Computed values

formula	space group	system	method	remark	result	expt.
tetragonal HfPt2Si2	I4/mmm, no. 139	at the lattice parameters of HfNi2Si2	DFT-PBEsol	-	average DOS within approximately ±0.2 eV of the Fermi level 0.475 states/eV per atom	-
In3AlSbAs3	Pmm2	on the lattice of In3AlSbP3	DFT-r2SCAN	without LO-TO splitting	highest phonon wavenumber at q = 0 (without LO–TO splitting) 366 cm⁻¹	-
10H-SiC	P3m1	+0.5% biaxial strain in the (10-10) plane	DFT-r2SCAN	-	volume 10.4 A^3/atom	unstrained SiC (P3m1): volume 10.34 Å³/atom (diffraction)
Pt3Ni2Cu	P4/mmm	-	DFT-r2SCAN	doubtful	volume 13.3 A^3/atom	-
monoclinic Mg2MnI6	C2/m, no. 12	-	PBEsol+SOC	-	max. atomic spin moment ms 4.346 Bohr magnetons; largest magnitude of the atomic orbital moment μL 0.027 Bohr magnetons	-
orthorhombic ZrPd3Au2	Cmmm, no. 65	-	DFT-r2SCAN	-	volume 16.5 A^3/atom	-
YRuCu	Imma	-	HISS	-	lowest zone-centre optic mode frequency (negative when imaginary) 111.9 cm⁻¹	-
tetragonal ScGeO	P4/nmm, no. 129	-	vdW-DF3-opt2	-	theoretical Eg 0.00 eV	-
orthorhombic Al2AsSb	Pmm2, no. 25	-	DFT-r2SCAN	-	mh* (harmonic average over directions) 0.293 m0; G_VRH 37.85 GPa; E_VRH 94.91 GPa; ν (Hill average) 0.254; Vickers hardness HV from an empirical formula 5.716 GPa	-
monoclinic BaSrPtO3	C2/m, no. 12	-	DFT-r2SCAN	-	mh* (harmonic average over directions) 1.674 m0	-
TiNiCuAl	P-6m2	-	SevenNet-l3i5 (machine-learned potential)	-	lowest zone-centre optic mode frequency (negative when imaginary) 95.86 cm⁻¹	-
hexagonal YRh3Ga2	P6/mmm, no. 191	-	HISS+SOC	-	theoretical Eg 0.00 eV	-